face-centered cubic platinum was studied in SevenNet-l3i5 (machine-learned potential), where its VRH shear modulus G equals 56.76 GPa, its Hill-averaged Young's modulus equals 158.2 GPa, its elastic stiffness c11 equals 295.2 GPa, its elastic stiffness c12 equals 224.1 GPa, its elastic stiffness c44 equals 77.67 GPa and its isotropic Poisson ratio (VRH) equals 0.394. Experiment gives it a shear modulus of 61 GPa (fcc), a Young's modulus of 170 GPa (fcc, 293 K), a C11 of 347 GPa (cubic, single crystal, 298 K), a C12 of 251 GPa (cubic, single crystal, 298 K), a C44 of 76.5 GPa (fcc) and a Poisson's ratio of 0.38 (fcc, commercial purity).

Within DFT-PBEsol, ordered Sn0.25Ge0.75Te in R-3m is found to have a VRH shear modulus G of 39.35 GPa, a Hill-averaged Young's modulus of 94.80 GPa, an elastic stiffness c11 of 102.6 GPa, an elastic stiffness c12 of 17.44 GPa, an elastic stiffness c13 of 39.11 GPa and an elastic stiffness c33 of 84.78 GPa. When Sn0.25Ge0.75Te (alloy, R3m) is measured, the shear modulus is 16.5 GPa (resonant ultrasound spectroscopy at room temperature) and the Young's modulus is 42.9 GPa (resonant ultrasound spectroscopy at room temperature).